Task: estimate the DFT (PBE) result for Ge1 N4 Sn2 in No. 6.
Answer: mean atomic volume 15.5 Å³/atom

Q: What does DFT (PBEsol) give for In2CTe in R3m (-1% biaxial strain in the (0001) plane)?
A: The mean atomic volume is 24.0 Å³/atom.

Q: What does r2SCAN meta-GGA give for Hg2 Te3 Zn1 in No. 5 (under biaxial strain of -2% in the (100) plane)?
A: The mean atomic volume is 30.1 Å³/atom.

Q: What does DFT-LDA give for Al2 Ta1 Ti1 in No. 65?
A: The mean atomic volume is 15.6 Å³/atom.

Task: estimate the r2SCAN+D3(BJ)-ATM result for ZrTi3O8 in Cmmm.
Answer: mean atomic volume 10.9 Å³/atom

Q: What does rev-vdW-DF2 give for Ge1 Sb2 Se1 Te3 in No. 8 (under biaxial strain of -1% in the (010) plane)?
A: The mean atomic volume is 29.5 Å³/atom.

Task: estimate the rev-vdW-DF2 result for In3AlB2N6 in Cm.
Answer: mean atomic volume 12.1 Å³/atom

Q: What does PET-OMAD-S (machine-learned potential) give for orthorhombic nickel germanide (+1% axial strain in the [010] direction)?
A: The mean atomic volume is 13.1 Å³/atom.
As measured, unstrained NiGe (Pnma) has a volume of 13.40 Å³/atom (diffraction).

Q: What does optB88-vdW give for AgCuPt in P3m1?
A: The mean atomic volume is 15.2 Å³/atom.

Task: estimate the rVV10 result for Cd1 Pb1 Se2 in No. 99 (P = 2 GPa).
Answer: mean atomic volume 27.1 Å³/atom

Task: estimate the r2SCAN meta-GGA result for Zr2TiSiO8 in Cmmm.
Answer: mean atomic volume 10.9 Å³/atom

Task: estimate the DFT (PBE) result for ordered Zr0.5Ti0.5Si in No. 31 (under biaxial strain of +2% in the (010) plane).
Answer: mean atomic volume 16.7 Å³/atom

Task: estimate the SevenNet-0 (machine-learned potential) result for Ag3 O2 Tl1 in No. 166 (P = 7.5 GPa).
Answer: mean atomic volume 18.1 Å³/atom

Task: estimate the PET-OMAD-S (machine-learned potential) result for Cs1 N2 in No. 139.
Answer: mean atomic volume 25.4 Å³/atom

Q: What does DFT (PBEsol) give for Cu4 O1 S1 in No. 215?
A: The mean atomic volume is 15.6 Å³/atom.

Task: estimate the DFT (PBE) result for Al2 C1 La1 in No. 180.
Answer: mean atomic volume 17.7 Å³/atom

Q: What does DFT (PBEsol) give for Au4 P2 Sr1 in No. 166?
A: The mean atomic volume is 19.2 Å³/atom.

Task: estimate the SevenNet-0 (machine-learned potential) result for Bi1 K1 O6 Ti2 in No. 225 (P = 6 GPa).
Answer: mean atomic volume 11.7 Å³/atom

Task: estimate the rev-vdW-DF2 result for Cd1 O3 Sn2 in No. 67.
Answer: mean atomic volume 17.7 Å³/atom

Task: estimate the DFT (PBEsol) result for SbFeO3 in R3c (+0.5% biaxial strain in the (0001) plane).
Answer: mean atomic volume 12.4 Å³/atom

Task: estimate the DFT (PBEsol) result for Ba2 O6 Ti1 Zr1 in No. 123 (+0.5% axial strain in the [001] direction).
Answer: mean atomic volume 13.8 Å³/atom

Q: What does r2SCAN meta-GGA give for Sc2Pd3Al3 in P-4m2?
A: The mean atomic volume is 16.4 Å³/atom.

Task: estimate the DFT (PBE) result for lead scandium tantalate (Pb2ScTaO6) in No. 38.
Answer: mean atomic volume 14.2 Å³/atom

Q: What does DFT (PBE) give for Ca1 O2 Zn1 in No. 187?
A: The mean atomic volume is 14.4 Å³/atom.